Calculated properties

r2SCAN+rVV10 run on W3Te5Se in Cm, No. 8 (remark: without LO-TO splitting) finished: maximum zone-center phonon frequency (no LO-TO splitting) = 261 cm^-1
LDA run on MgBi2Te4 in R-3m (remark: without LO-TO splitting) finished: maximum zone-center phonon frequency (no LO-TO splitting) = 212 cm^-1
HSE06 run on RuCo2Si2 in I4/mmm, No. 139, biaxially strained by +1% in the (001) plane (remark: without LO-TO splitting) finished: maximum zone-center phonon frequency (no LO-TO splitting) = 556 cm^-1
rVV10 run on Hf3Se4Te2 in P3m1, No. 156 (remark: without LO-TO splitting) finished: maximum zone-center phonon frequency (no LO-TO splitting) = 206 cm^-1
PET-OMat-S (machine-learned potential) run on Ca2SF2 in P-3m1, No. 164 (remark: without LO-TO splitting) finished: maximum zone-center phonon frequency (no LO-TO splitting) = 318 cm^-1
MACE-MPA-0 (machine-learned potential) run on Co2TaTiSi2 in Amm2, No. 38 (remark: doubtful: it relaxed to a cell whose proportions differ from the given one's by over 8%; without LO-TO splitting) finished: maximum zone-center phonon frequency (no LO-TO splitting) = 372 cm^-1
GGA-PBEsol run on TaFeF6 in Fm-3m, No. 225, -2% axial strain in the [001] direction (remark: without LO-TO splitting) finished: maximum zone-center phonon frequency (no LO-TO splitting) = 599 cm^-1
PET-OMAD-S+D3(BJ) (machine-learned potential) run on carbon ditelluride in Ibam, No. 72 (remark: doubtful: it relaxed to a cell whose proportions differ from the given one's by over 8%; without LO-TO splitting) finished: maximum zone-center phonon frequency (no LO-TO splitting) = 972 cm^-1
r²SCAN run on Ti4PAsBiSb in P2/m, -1.5% biaxial strain in the (001) plane (remark: without LO-TO splitting) finished: maximum zone-center phonon frequency (no LO-TO splitting) = 444 cm^-1
r2SCAN+rVV10 run on SnSb2Te4 in R-3m, No. 166, biaxially strained by +1.2% in the (0001) plane (remark: without LO-TO splitting) finished: maximum zone-center phonon frequency (no LO-TO splitting) = 164 cm^-1; vs expt.: unstrained SnSb2Te4 (R-3m): highest zone-centre phonon 160.9 cm⁻¹ (Raman scattering)
MACE-MPA-0 (machine-learned potential) run on Pd7Co in I4/mmm, No. 139 (remark: without LO-TO splitting) finished: maximum zone-center phonon frequency (no LO-TO splitting) = 203 cm^-1
MACE-MPA-0 (machine-learned potential) run on Ba3In4O9 in R-3 (remark: without LO-TO splitting) finished: maximum zone-center phonon frequency (no LO-TO splitting) = 617 cm^-1